First-principles data

Within DFT-HSE06, a neutral missing Ge atom (v_Ge) in Sr2GeTe4 in Ama2 (28-site supercell) is found to have a calculated widest gap near the Fermi level of 0.835 eV and a calculated gap between filled and empty levels of 0.835 eV. NbOI3 in C2 was studied in r2SCAN+rVV10, where its calculated widest gap near the Fermi level equals 0.995 eV and its calculated gap between filled and empty levels equals 0.995 eV. Zn substituting for Cd in CdCN2 in R-3m (1 in 8) was studied in r2SCANh, where its calculated widest gap near the Fermi level equals 3.329 eV and its calculated gap between filled and empty levels equals 3.329 eV. Within r2SCANh, an As atom occupying a Cu lattice site (As_Cu) in chalcopyrite CuGaTe2 (1 out of 8) is found to have a calculated widest gap near the Fermi level of 1.200 eV and a calculated gap between filled and empty levels of 1.200 eV. In the lab, undoped CuGaTe2 (chalcopyrite, I-42d) shows a band gap of 1.18 eV. Within DFT-HSE06, a neutral O interstitial in Zn6S2SeTe3 in Cm (36-atom cell) is found to have a calculated widest gap near the Fermi level of 1.848 eV and a calculated gap between filled and empty levels of 1.848 eV. A neutral H interstitial in Ga2AlN3 in C2221 (48-atom cell) was studied in OFR2, where its calculated widest gap near the Fermi level equals 2.458 eV and its calculated gap between filled and empty levels equals 0.000 eV. In experiments on Ga2AlN3 (alloy, P63mc), the band gap is 4.09 eV (film, photoluminescence peak). Within HSE12s, Na2PbI4 in Cmmm is found to have a calculated widest gap near the Fermi level of 3.539 eV, a calculated gap between filled and empty levels of 3.539 eV, a shear modulus (Hill average) of 6.21 GPa, a Young's modulus (Hill average) of 15.55 GPa and a Poisson's ratio (Hill average) of 0.253. A Si atom occupying an Al lattice site (Si_Al) (site 2 of 2) in Sc5Al3N8 in P4mm (8.33% Si substitution) was studied in DFT (LDA), where its calculated widest gap near the Fermi level equals 0.298 eV and its calculated gap between filled and empty levels equals 0.000 eV.